First-principles data

La4Cu2O (space group I4/mmm, tetragonal) was studied in r²SCAN, where its width of the photon-energy range with indefinite permittivity equals 0.00 eV, its chroma C* equals 7, its L* equals 79, its a* equals -3, its color coordinate b* equals 6 and its lowest principal plasma energy equals 1.55 eV.
γ′-Cu3Al was studied in r²SCAN, where its r2SCAN resistivity of a square wire of width 8 nm at 300 K, including any spin-orbit correction equals 12.7 uOhm cm, its Drude relaxation time at 300 K (r2SCAN, with any spin-orbit correction) equals 16.4 fs, its Ziman resistivity ρe-ph at T = 77 K (r²SCAN plus SOC correction, if any) equals 0.62 uOhm cm, its r²SCAN intraband plasma frequency with spin-orbit coupling correction, if any equals 8.22 eV, its relative temperature coefficient of the electron-phonon resistivity, d(ln ρ)/dT, at 300 K equals 0.372 % per K and its resistivity anisotropy ρ_max/ρ_min (r2SCAN, with any spin-orbit correction) equals 1.49.
Within r²SCAN, ScHf3N4 (space group Pm-3m) is found to have a root-mean-square band velocity at EF of 10.65 10⁵ m/s, a plasma frequency ωp along a of 8.02 eV, an ωp,b of 8.02 eV and an intraband plasma frequency for c-axis polarisation of 8.02 eV.
Within Boltzmann transport with scattering in proportion to the density of states (r2SCAN's bands fitted to HSE06's, with spin-orbit coupling), Sr2Cu2ZrS5 (space group C2/m, monoclinic) (temperature: 900, bands: hse06, doping: 19) is found to have a S (ne = 10¹⁹ cm⁻³, T = 900 K, τ⁻¹ ∝ DOS) of -359 uV/K and a thermoelectric power for 10¹⁹ holes/cm³ at 900 K in the DOS scattering model of 399 uV/K.
HfTi2Sb (space group P42/mmc, tetragonal) was studied in r²SCAN, where its formation enthalpy equals -0.4 eV atom⁻¹.
Within DD-r2SCANH with spin-orbit coupling, Cu2ZnIn2S5 (space group C2221) is found to have a DD-r²SCANH Eg(min. direct) − Eg(fundamental) of 0.00 eV.
Experimentally, C4N6 (Cmce) has a volume of 14.21 Å³/atom (150 K, diffraction). Within r2SCAN+rVV10, C4N6 (space group Cmce, orthorhombic) is found to have a cell volume per atom of 13 Å³ per atom.
In3S4 (space group C2/m) was studied in r2SCAN with the coupling to phonons, where its r2SCAN electronic specific heat coefficient γ, including any spin-orbit correction equals 4.44 mJ/(mol K²).
SrBi2O4 (space group C2/m, monoclinic) was studied in r2SCAN+rVV10, where its cell volume per atom equals 18 Å³ per atom.
Within Boltzmann equation in r2SCAN+rVV10, SrIn2Se4 (space group Fddd, orthorhombic) is found to have a Wigner coherence term as a fraction of the total lattice thermal conductivity at 300 K (r2SCAN, Boltzmann transport) of 16.11 %, a r2SCAN+rVV10 anisotropy ratio (max/min) of the lattice thermal conductivity at 300 K of 1.59, a lowest directional κL at 300 K (r2SCAN+vdW) of 1.07 W/m·K, a mean fractional phonon linewidth ⟨Γ/ω⟩ at T = 300 K from vdW-corrected r²SCAN of 1.8 % and an orientation-averaged phonon thermal conductivity at 300 K from r²SCAN Boltzmann transport calculations of 1.33 W/m·K.
Si(SO4)2 (space group C2/c, monoclinic) was studied in DD-RSH-CAM, where its computed lowest direct band-to-band transition energy minus band gap in DD-RSH-CAM equals 0.10 eV.
Ti3Pt2Zn (space group Pmma, orthorhombic) was studied in r²SCAN, where its magnetization M equals 0.0 Bohr magnetons per atom.
Sc4AsS3 (space group Cmmm, orthorhombic) was studied in r²SCAN, where its cell volume per atom equals 18 Å³ per atom.
Within r²SCAN, Ni3Cu13 (space group Amm2, orthorhombic) is found to have a formation enthalpy of 0.0 eV atom⁻¹.
Within r²SCAN, Y2NS (space group R-3m, rhombohedral) is found to have a crystallographic density Dx of 5.24 g/cm3, an energy above the convex hull of competing phases of 9 meV per atom, an E_coh per atom of 6.10 eV atom⁻¹ and an electronic DOS g(EF) of 0.31 per eV per atom.
Measurements on BaSnS2 (P21/c) find a band gap of 2.4 eV (monoclinic). BaSnS2 (space group P21/c, monoclinic) was studied in r2SCAN+rVV10, where its computed Eg equals 2.0 eV.
cobalt manganite (space group I41/amd, tetragonal) was studied in HSE, where its cell volume per atom equals 11 Å³ per atom.
In6IrO12 (space group R-3, rhombohedral) was studied in r²SCAN, where its magnetization M equals 0.0 Bohr magnetons per atom.
Within HSE, Ti3GeO8 (space group P2/m, monoclinic) is found to have a computed minimum direct band gap of 3.19 eV.
A15 Nb3Bi was studied in r²SCAN, where its cell volume per atom equals 19 Å³ per atom.
Within r²SCAN, a (100)-oriented surface of NiPdTe (space group P4/nmm, tetragonal) (spin polarization neglected) is found to have a work function of 4.7 eV.
Within r²SCAN, the (110) surface of Y4Pd3Al16 (space group P4/mmm) is found to have a surface energy γ of 1.4 J/m^2.
Within r²SCAN, a (101)-oriented surface of Mg2CdSe3 (space group Cc, monoclinic) is found to have a surface energy γ of 0.5 J/m^2.
La5GaTe4 (space group I4/m, tetragonal) was studied in r2SCAN+rVV10, where its magnetization M equals 0.0 Bohr magnetons per atom.